Calculated properties

Experiment gives HfMo2 (Fd-3m) a volume of 17.90 Å³/atom (diffraction). When HfMo<sub>2</sub> (space group Fd-3m, #227) is calculated with GGA-PBEsol, the cell volume per atom is 18 Å^3/atom.
Experimentally, YPb3 (Pm-3m) has a volume of 28.05 Å³/atom (diffraction). When YPb<sub>3</sub> (space group Pm-3m, #221) is calculated with GGA-PBEsol, the cell volume per atom is 28 Å^3/atom.
When Hf5Nb3C8 (space group P4/mmm) (+0.75% biaxial strain in the (100) plane) is calculated with PET-MAD-S 1.6 (machine-learned potential), the cell volume per atom is 12 Å^3/atom.
When CdHgSTe (space group Pmm2, #25) (ε<sub>biax</sub> = +2% in the (001) plane) is calculated with r²SCAN, the cell volume per atom is 31 Å^3/atom.
We ran rev-vdW-DF2 on Al<sub>4</sub>C<sub>2</sub>Ge (space group R3m, #160) and found that its cell volume per atom is 15 Å^3/atom.
When Ti<sub>3</sub>AlSi (space group Pm-3m, #221) is calculated with WC, the cell volume per atom is 19 Å^3/atom.
When Ti3AlC2 (space group P63/mmc) is calculated with GGA-PBE, the cell volume per atom is 13 Å^3/atom.
When unstrained PbTiO3 (P4mm) is measured, the volume is 12.66 Å³/atom (90 K, diffraction). When tetragonal PTO (ε<sub>biax</sub> = -3.6% in the (001) plane) is calculated with TPSS, the cell volume per atom is 13 Å^3/atom.
We ran CHGNet 0.3.0 (machine-learned potential) on perovskite rubidium manganese fluoride and found that its cell volume per atom is 16 Å^3/atom.
In experiments on CuSe (P63/mmc) at ambient pressure, the volume is 19.31 Å³/atom (diffraction). When hexagonal copper(II) selenide (at 5 gigapascals) is calculated with GGA-PBEsol, the cell volume per atom is 18 Å^3/atom.
We ran GGA-PBE on NaCuH<sub>2</sub>S<sub>2</sub> (space group Pccm, #49) and found that its cell volume per atom is 17 Å^3/atom.
We ran MACE-MPA-0 (machine-learned potential) on HfTa<sub>2</sub>C<sub>2</sub>Si (space group P3m1, #156) and found that its cell volume per atom is 13 Å^3/atom.
We ran GGA-PBEsol on YSi2NbO8 (space group I-4) and found that its cell volume per atom is 10 Å^3/atom.
We ran GFN1-xTB (tight binding) on Ge5SiC2 (space group R3m) (-2% biaxial strain in the (0001) plane) and found that its cell volume per atom is 18 Å^3/atom.
When Sc<sub>3</sub>BBi (space group Pm-3m, #221) is calculated with DFT-LDA, the cell volume per atom is 19 Å^3/atom.
As measured, AgF (Fm-3m) has a volume of 14.89 Å³/atom (diffraction). We ran GGA-PBEsol on rock-salt AgF (space group Fm-3m) and found that its cell volume per atom is 15 Å^3/atom.